[HSE06@PBE] rutile SnO2 in P42/mnm: calculated band gap = 2.75 eV [measured: band gap 3.5 eV (approximate)]
[PBE0@PBE] ordered Sn0.5Si0.5O2 in I-4, no. 82: calculated band gap = 5.90 eV
[GW (G₀W₀@PBE)] rutile GeO2 in P42/mnm, at 6 GPa: calculated band gap = 4.03 eV [measured: GeO2 (rutile, P42/mnm) at ambient pressure: band gap 4.68 eV (10 K, optical absorption)]
[PBEsol] NiSe2 in Pa-3: calculated band gap = 0.00 eV
[PBEsol+D3] AuCs in Pm-3m, no. 221, (001) in-plane biaxial strain of -0.5%: calculated band gap = 0.62 eV [measured: unstrained AuCs (Pm-3m): optical gap 2.6 eV (optical absorption)]
[PBEsol] antifluorite Li2S in Fm-3m, no. 225, (110) in-plane biaxial strain of -1.5%: calculated band gap = 3.12 eV
[HSEsol] BeTe in F-43m, no. 216, (001) in-plane biaxial strain of -0.8%: calculated band gap = 2.45 eV [measured: unstrained BeTe (F-43m): band gap 2.8 eV]
[HSE06@PBE] wurtzite CdTe, pressure: 3 GPa: calculated band gap = 1.60 eV [measured: CdTe (wurtzite, P63mc): band gap 1.53 eV (nanostructure, micro-photoluminescence)]
[LDA] w-BN in P6_3mc, no. 186, (10-10) in-plane biaxial strain of -1%: calculated band gap = 4.89 eV [measured: unstrained BN (hexagonal, P63/mmc): band gap 5.95 eV (single crystal, direct)]
[GW (G₀W₀@PBE)] zinc-blende BeSe in F-43m, no. 216, ε_[111] = +0.75%, uniaxial: calculated band gap = 3.73 eV [measured: unstrained BeSe (F-43m): band gap 4.0 eV]
[r2SCAN] PTa in P-6m2, no. 187, fixed MoP cell: calculated band gap = 0.00 eV [measured: unstrained PTa (I41md): band gap 0 eV (metallic, no gap)]
[TASK] cubic double perovskite Ba2MgO6W: calculated band gap = 3.75 eV
[LDA] Al2CoRu in P4/mmm, no. 123, 1:1 superlattice: calculated band gap = 0.00 eV
[GLLB-SC] cubic TeZn, +3% axial strain along [111] at fixed cross-section: calculated band gap = 1.82 eV [measured: unstrained TeZn (cubic, F-43m): band gap 2.26 eV (300 K)]
[GW (G₀W₀@PBE)] BaBiLi in P6_3/mmc, no. 194, fixed LiBaSb cell: calculated band gap = 0.85 eV
[PBEsol] Cu3Nb in Pm-3m, no. 221: calculated band gap = 0.00 eV
[GW (G₀W₀@PBE)] CsCl-type IK: calculated band gap = 5.14 eV [measured: IK (rocksalt, Fm-3m): band gap 6.3 eV (80 K, direct, Γ15(3/2)-Γ1 interband threshold, optical absorption)]
[GFN1-xTB (tight binding)] ordered Ge0.5Si0.5C in R3m, no. 160, (0001)-plane biaxial strain: +3%, cell clamped out of plane: calculated band gap = 0.91 eV
[HSE06@PBE] Si3C5 in P-43m: calculated band gap = 2.28 eV
[PBE] AlGeHSr in P3m1, no. 156, (0001)-plane biaxial strain: +2%, cell clamped out of plane: calculated band gap = 0.61 eV
[PBEsol] α-NbPd3: calculated band gap = 0.00 eV
[PBE] CsCl-type YZn, (001)-plane biaxial strain: +2%, cell clamped out of plane: calculated band gap = 0.00 eV [measured: unstrained YZn (Pm-3m): band gap 0 eV (a metal, no gap)]
[HSE06@PBE] LiBGeSe4 in I-4: calculated band gap = 2.57 eV
[PBEsol] PbF2 in Fm-3m, at 15 GPa: calculated band gap = 4.21 eV [measured: PbF2 (CaF2 type, Fm-3m) at ambient pressure: band gap 5.0 eV (approximate)]
[AM05] Zr2MoN in P63/mmc: calculated band gap = 0.00 eV
[r2SCAN] beta-cristobalite O2Si in I-42d, no. 122, pressure: 2 GPa: calculated band gap = 6.84 eV [measured: O2Si (quartz, P3121) at ambient pressure: band gap 9.0 eV (approximate)]
[HSE06@PBE] half-Heusler AsLiZn in F-43m, no. 216, (001) in-plane biaxial strain of -1%: calculated band gap = 1.59 eV [measured: unstrained AsLiZn (F-43m): band gap 1.51 eV (300 K, optical absorption edge)]
[revPBE] rock-salt ClNa, pressure: 6 GPa: calculated band gap = 6.15 eV [measured: ClNa (ClNa structure, Fm-3m) at ambient pressure: band gap 8.6 eV]
[WC] Cu3Au-type Cu3Pd, (001)-plane biaxial strain: +1.6%, cell clamped out of plane: calculated band gap = 0.00 eV [measured: unstrained Cu3Pd (Fm-3m): band gap 0 eV (a metal, no gap)]
[HSE06] antifluorite Rb2S in Fm-3m: calculated band gap = 3.03 eV
[PBE] FLi in Fm-3m, no. 225: calculated band gap = 9.23 eV [measured: band gap 13.6 eV (direct)]
[PBE] AgAuPd2Sn2 in P-3m1, no. 164: calculated band gap = 0.00 eV